- Sr3BPO3 in P63/mmc, on the lattice of Ba3BPO3: DFT (r2SCAN) computed minimum direct band gap 2.048 eV
- wurtzite aluminium arsenide, -1.2% uniaxial strain along [0001]: GW (G₀W₀@HSE06) computed minimum direct band gap 2.848 eV [measured: unstrained AlAs (cubic, F-43m): smallest direct gap = 2.95 eV]
- orthorhombic KTiF5 in Immm: HSEsol computed minimum direct band gap 6.306 eV
- rhombohedral PbBi2SnO6 in R3: B3PW91 computed minimum direct band gap 3.885 eV
- trigonal Cd2PbSTe2 in P3m1, on the lattice of Cd2HgSTe2: hybrid DFT (HSE06) computed minimum direct band gap 1.650 eV
- rhombohedral LuAlCO in R-3m: DFT (r2SCAN) computed minimum direct band gap 1.738 eV
- chalcopyrite silver selenogallate in I-42d: hybrid DFT (HSE06) computed minimum direct band gap 1.419 eV [measured: band gap = 1.83 eV]
- LuTaSe4 in P2/c, -2% uniaxial strain along [010]: DD-RSH-CAM computed minimum direct band gap 1.247 eV
- orthorhombic cadmium(II) selenide (CdSe) in Pmmn: AM05 computed minimum direct band gap 0.688 eV [measured: CdSe (hexagonal, P63mc): band gap = 1.7 eV]
- orthorhombic aluminium monoselenide (AlSe) in Pnnm: GW (G₀W₀@r²SCAN) computed minimum direct band gap 2.655 eV
- tetragonal SrNbNO2 in I4cm: hybrid DFT (HSE06) computed minimum direct band gap 2.947 eV [measured: SrNbNO2 (alloy, I4/mcm): band gap = 1.9 eV (optical absorption edge)]
- tetragonal ordered Ga0.8Al0.2P0.8As0.2 in I-4m2: HISS+SOC computed minimum direct band gap 2.308 eV
- cubic baria (BaO) in F-43m: evGW0@PBEsol computed minimum direct band gap 4.979 eV [measured: BaO (NaCl type, Fm-3m): smallest direct gap = 3.98 eV (single crystal, 2 K, direct gap at X point)]
- tetragonal strontium molybdate(VI): DD-r²SCANH computed minimum direct band gap 6.656 eV
- monoclinic BaSi4O9 in C2, on the lattice of PbSi4O9: hybrid DFT (HSE06) computed minimum direct band gap 6.520 eV
- rhombohedral NaAg2GaCl6 in R3, on the lattice of NaAg2InCl6: GW (G₀W₀@r²SCAN) computed minimum direct band gap 4.216 eV
- monoclinic ordered In0.5Al0.5S in C2/c, on the lattice of InAlSe2: DFT (r2SCAN) computed minimum direct band gap 1.677 eV
- tetragonal ordered In0.2Ga0.8As in I-4: HISS+SOC computed minimum direct band gap 1.335 eV [measured: In0.2Ga0.8As (alloy, F-43m): band gap = 1.13 eV (film, 300 K, direct, epitaxial single crystal on (100) GaAs, n = 1e17 to 1e18 cm-3, electroreflectance)]
- monoclinic CdC2N2Se2 in C2/c: DFT-PBEsol computed minimum direct band gap 2.314 eV
- LaBiAl2O6 in R3: DFT-PBEsol computed minimum direct band gap 3.273 eV
- CdHfN2 in R-3m, on the lattice of MgHfN2: hybrid DFT (HSE06) computed minimum direct band gap 3.619 eV
- hexagonal SrZnOTe in P63mc: HISS computed minimum direct band gap 3.254 eV
- monoclinic Sr2Sc2O5 in C2/m, at 2.5 GPa: B1WC computed minimum direct band gap 4.913 eV
- KAcPH in P4/nmm: mBEEF computed minimum direct band gap 1.403 eV